First-principles data

HSE06+D3(BJ) run on WMoSSe3 (P3m1) finished: mean atomic volume = 18.3 Å³/atom
PBEsol run on TiPt2Ni (P4/mmm) finished: theoretical electronic band gap = 0.00 eV
r2SCAN run on Rb2PtS2 (Immm) (remark: without LO-TO splitting) finished: ω_max(Γ) = 348 cm⁻¹
PET-MAD-S 1.6 (machine-learned potential) run on MgCd4S2Se3 (R3m) finished: heat of formation = -0.94 eV atom⁻¹
PBEsol run on RaAg2Cl6 (Immm) finished: bulk modulus = 35 GPa
PBEsol run on galena (lead sulfide), (111)-plane biaxial strain: +1% finished: E_strained − E_unstrained = 1.312 meV per atom, mean in-plane stress σ_∥ (positive = tensile) = 0.812 GPa
SevenNet-0 (machine-learned potential) run on Ti5Mo3 (Cmmm) (remark: without LO-TO splitting) finished: ω_max(Γ) = 218 cm⁻¹
LDA run on LiI (P-3m1), -1% uniaxial strain along [1-100] finished: theoretical electronic band gap = 3.94 eV; vs measured: unstrained LiI (Fm-3m): band gap 5.9 eV
PBEsol run on InAl2As2Sb (Pm) finished: lowest optical phonon frequency at Γ (imaginary shown as negative) = 26.16 cm⁻¹
GW (G₀W₀@PBEsol) run on ZrRhP (F-43m) (remark: doubtful: the step to a band edge, which was taken from another method's bands, may not hold here) finished: theoretical direct gap E_g,dir = 1.806 eV
r2SCAN+rVV10 run on tungsten oxytetrafluoride (WOF4) (I4) finished: mean atomic volume = 13.1 Å³/atom; vs measured: WOF4 (C2/m): volume 14.86 Å³/atom (diffraction)
TASK run on BiSb3O6 (Pc) finished: effective mass of electrons = 0.55 mₑ
MS-B86bl run on Bi3AsS3Te3 (Pm) finished: effective mass of electrons = 0.24 mₑ
PET-OMat-S (machine-learned potential) run on LiSiNO (R3m) finished: lowest optical phonon frequency at Γ (imaginary shown as negative) = 229.5 cm⁻¹, directionally averaged lattice thermal conductivity κ_L at 300 K = 84.48 W/m·K, basal-plane (⊥ c) lattice thermal conductivity at T = 300 K = 116.0 W/m·K, lattice thermal conductivity κ_L along c at 300 K = 21.38 W/m·K, Tr(κ_L)/3 at 300 K with zero isotopic mass variance = 89.52 W/m·K
HSE06+D3(BJ) run on HfPt2S3Se3 (P3m1) finished: theoretical direct gap E_g,dir = 1.411 eV, hole effective mass m_h* harmonically averaged over directions = 0.443 mₑ
r2SCAN run on VMoP2 (Pmm2), (3,3) superlattice finished: N(E) within ~0.4 eV of E_F = 0.491 states/eV per atom
HSE06 run on ZrCuIn (P63mc) finished: theoretical electronic band gap = 0.00 eV
r2SCAN run on Al4AsSb3 (P-4m2) finished: elastic modulus C13 = 43.81 GPa, elastic modulus C33 = 91.37 GPa, elastic modulus C44 = 43.87 GPa, VRH Poisson's ratio = 0.257, empirical-model Hv = 5.254 GPa, longitudinal acoustic velocity (polycrystalline average) = 5.096 km/s
PBEsol run on CsAgF5 (C2/m) finished: lattice constant b = 4.214 Å, cell parameter along the c axis = 6.750 Å, calculated density = 4.426 g/cm3, ⟨d_NN⟩ = 2.117 Å, β (conventional cell) = 126.6 degrees
PET-OMat-S (machine-learned potential) run on Pb2CdSnS4 (R3m) (remark: without LO-TO splitting) finished: ω_max(Γ) = 233 cm⁻¹
PBEsol run on Ba2SrB2O6 (R-3m) finished: static relative permittivity = 12.2
mTASK run on Cs2KYNb2O8 (P3m1) finished: effective mass of electrons = 1.17 mₑ
PET-OMAD-S+D3(BJ) (machine-learned potential) run on hexagonal lithium peroxide, -1.5% uniaxial deformation along [11-20] finished: E_strained − E_unstrained = 0.915 meV per atom, uniaxial stress (+ tensile, − compressive) = -2.547 GPa
PBEsol run on Y2Cu3Zn (Cm) finished: mean atomic volume = 17.5 Å³/atom
HSE06 run on ζ-Ti4N3 finished: heat of formation = -1.68 eV atom⁻¹
DD-RSH-CAM run on NaLiSrBr4 (Cm), at 2 GPa finished: theoretical direct gap E_g,dir = 7.296 eV
PBEsol run on RuCuBi2O6 (R3), at 6 GPa (remark: not the ground state) finished: mean atomic volume = 11.7 Å³/atom
HSE06 run on RbCdIrBr4Cl2 (C2), (100)-plane biaxial strain: +3.6% finished: theoretical electronic band gap = 3.27 eV
PBEsol run on Rh2Co3Ni (C2/m) finished: total magnetic moment per atom = 1.08 μB per atom
HSE06 run on niobium monoxide (NbO) (R-3m) finished: theoretical electronic band gap = 0.00 eV; vs measured: NbO (NaCl type, Pm-3m): band gap 0 eV (a metal, no gap)
rVV10+SOC run on MgTlAsCl6 (P312) finished: bulk modulus = 22 GPa
PBEsol run on YBiV2O8 (I-4m2) finished: heat of formation = -2.58 eV atom⁻¹